crystal & symmetry & system & theory & remark & computed band gap [eV] & measured \\
\hline
marcasite FeS$_{2}$ & #58 & - & PBE0 & - & 2.9 & - \\
SrPtGa$_{2}$Si & #107 & at p = 10 GPa & HSE06 & - & 0.0 & - \\
TiCoCu$_{4}$ & #216 & - & r2SCAN & doubtful & 0.0 & - \\
Nb4ZrC4 & I4/m & - & revTPSS & - & 0.0 & - \\
C$_{10}$H$_{8}$Br$_{2}$Fe & #4 & - & SCAN+rVV10 & - & 3.1 & - \\
MgCd$_{4}$Zn$_{3}$S$_{8}$ & #156 & ε = +1.6% along [0001], all other strain components zero & HSE06 & - & 2.3 & - \\
Cd$_{3}$Zn$_{2}$Se$_{2}$Te$_{3}$ & #160 & sheared by +6.75% between the [1$\bar{1}$00] and [0001] axes & HSE06 & - & 1.2 & - \\
BaMg$_{2}$Ag$_{4}$ & #139 & - & WC & - & 0.0 & - \\
Ba$_{2}$N & #166 & - & LDA & - & 0.0 & band gap 0 eV (metallic, no gap) \\
Sc$_{2}$In$_{2}$N$_{3}$F$_{3}$ & #5 & - & GW (G0W0 from r2SCAN) & - & 3.0 & - \\
NaAgBaFeV$_{2}$O$_{8}$ & #156 & +1% (0001) biaxial strain & HSE06 & doubtful: a missing or small moment may come from starting with too little spin, or none & 3.0 & - \\
chalcopyrite CuAlS$_{2}$ & #122 & -2% (110) biaxial strain & mTASK & - & 2.7 & unstrained CuAlS2 (chalcopyrite, I-42d): band gap 3.5 eV (298 K) \\
La$_{2}$RhIn$_{4}$Pb$_{2}$ & #139 & - & HSE06 & - & 0.0 & - \\
Mg$_{3}$NiAu$_{2}$ & #123 & - & MN15-L & - & 0.0 & - \\
elpasolite Cs$_{2}$NaYbCl$_{6}$ & - & +2.4% biaxial strain parallel to (001), zero out-of-plane strain & r2SCAN & 4f levels left out & 6.0 & Cs2NaYbCl6 (Fm-3m): optical gap 4.12 eV (nanostructure, UV-vis absorption) \\
Au$_{6}$Sn$_{2}$Bi$_{3}$Sb & #38 & ε = +1.6% along [001], all other strain components zero & HSE12 & - & 0.0 & - \\
La$_{4}$RhAg$_{3}$ & #25 & - & BEEF-vdW & - & 0.0 & - \\
Ir2CoNiAl4 & P4mm & - & PBEsol+DMFT & - & 0.0 & - \\
ZrNb2VN4 & P2/m & no spin & TM & - & 0.0 & - \\
Mg6AgGa2 & P-62m & - & MS1 & - & 0.0 & - \\
RePtS2Se2 & Cm & - & rev-vdW-DF2 & - & 0.0 & - \\
α-As$_{2}$Te$_{3}$ & - & - & HSE06+D3 & - & 0.7 & band gap 0.46 eV (alpha, monoclinic) \\
Sn$_{3}$Pb$_{2}$Si$_{3}$ & #156 & at p = 1 GPa & PBEsol & - & 0.0 & - \\
monoclinic Ba$_2$O$_{10}$P$_2$U & C2/m & under biaxial strain of +0.75% in the (100) plane & HSE06 & - & 4.4 & - \\